Simulation summary

AgCuBi2Se4 (I-4), at a pressure of 4 GPa
functional: r2SCAN meta-GGA
cell parameter a: 5.940 angstrom
c: 12.60 angstrom
mass density: 6.764 g/cm3
mean nearest-neighbour (NN) spacing: 2.499 angstrom
mean distance between the bismuth site and the 4 closest atoms: 2.795 angstrom

KO (C2/m)
functional: r2SCAN meta-GGA
volume per atom: 19.4 Å^3/atom
measured: KO (Cmce): volume = 19.10 Å³/atom (diffraction)

W2TaAl (P42/mmc)
functional: HISS
remark: doubtful
density of states within about 0.2 eV of the Fermi energy: 0.252 states/eV per atom

Zn7S6Se (R3m)
functional: DFT (PBEsol)
directionally averaged hole effective mass (harmonic mean): 0.409 m0
shear modulus (VRH average): 33.75 GPa
VRH Young's modulus: 88.27 GPa
second-order elastic constant C11: 130.3 GPa
second-order elastic constant C12: 53.80 GPa

Nb3WS8 (C2/m)
functional: r2SCAN meta-GGA
density of states within about 0.4 eV of the Fermi energy: 0.499 states/eV per atom

HfRhPtZn (I-4m2)
functional: r2SCAN meta-GGA
product of resistivity and electron mean free path in the ab plane: 45.06 10⁻¹⁶ Ω m²
ρ × λ parallel to the c axis: 5.947 10⁻¹⁶ Ω m²

2H-NbSe2 (P63/mmc), +1.5% biaxial strain in the (0001) plane
functional: r²SCAN+rVV10
density of states within about 0.2 eV of the Fermi energy: 0.981 states/eV per atom
E(ε) − E(0): 6.073 meV/atom
average of the two in-plane principal stresses (tension taken as positive): 2.769 GPa

GaAl3As3Bi (Pmm2)
functional: DFT (PBEsol)
B0: 63 GPa

Ni2In (Fd-3m), at the lattice parameters of Cu2In
functional: r2SCAN meta-GGA
net magnetization: 0.20 μ_B/atom

barium selenite (P21/m)
functional: HSE06 hybrid DFT
computed minimum direct band gap: 5.256 eV

CaWO4 (I41/amd)
functional: r2SCAN meta-GGA
vt (polycrystal): 2.372 km s⁻¹
θD from elastic constants: 320.2 K
measured: CaWO4 (tetragonal, I41/a): transverse speed of sound = 2.465 km/s (295 K, Hill average of measured adiabatic single-crystal elastic constants), Debye temperature = 349.1 K (293 K, from elastic constants, Hill average of single-crystal elastic constants)

B2 TiCo (Pm-3m), strained +4.5% in shear between [001] and [110]
functional: r²SCAN+SOC
net magnetization: 0.44 μ_B/atom